Computed values

compound & space group & method & result & observed \\
\hline
sodium zinc orthosilicate & Pc, monoclinic & DFT-r2SCAN & cell volume per atom 12.5 Å³/atom & volume = 12.51 Å³/atom (diffraction) \\
cesium zinc phosphide Cs₄ZnP₂ & R-3m, rhombohedral & AMSET without the carriers' screening of phonons (r2SCAN's bands fitted to HSE06's, with spin-orbit coupling) & POP share of the total hole scattering rate at 600 K (pure crystal) 97 %; thermoelectric power factor (PF) anisotropy ratio, best/worst axis, with hole doping optimized for the best axis (AMSET, T = 600 K) 1.4; AMSET best-axis power factor S²σ at optimal hole doping at 600 K 1.8 μW/(cm K²); electrical conductivity σ computed with AMSET for 10¹⁹ cm⁻³ hole doping at 600 K 1 S/cm; AMSET-calculated mobility at 600 K for a hole concentration of 10¹⁹ cm⁻³ 1 cm²/(V s) & - \\
rock-salt SrSe & Fm-3m & r2SCAN+rVV10 & K0 47 GPa & bulk modulus = 46.7 GPa (298 K, isothermal) \\
strontium zinc niobate & P-3m1, trigonal & DFT-r2SCAN & cell volume per atom 12.9 Å³/atom & - \\
Mg₅Te₄S & I-4m2, tetragonal & r2SCAN+rVV10 & D_calc 3.57 g/cm^3; decomposition energy ΔEd (compound minus competing phases) 38 meV atom⁻¹; cohesive energy (E_coh) 3.34 eV atom⁻¹ & - \\
AgZnGaS3 & Cm & DFT-HSE06 & static relative permittivity 8.7 & - \\
Li₂C₆N₉H₂Cl & P1, triclinic & r2SCAN, static, by perturbation theory & largest zero-frequency second-harmonic coefficient d for co-polarized fields 3.20 pm/V; powder-averaged static SHG coefficient 1.658 pm/V & - \\
BeGeP₂ & I-42d, tetragonal & a fit to the RPA's screening (on r2SCAN's bands) & range-separation parameter 1.27 Å⁻¹ & - \\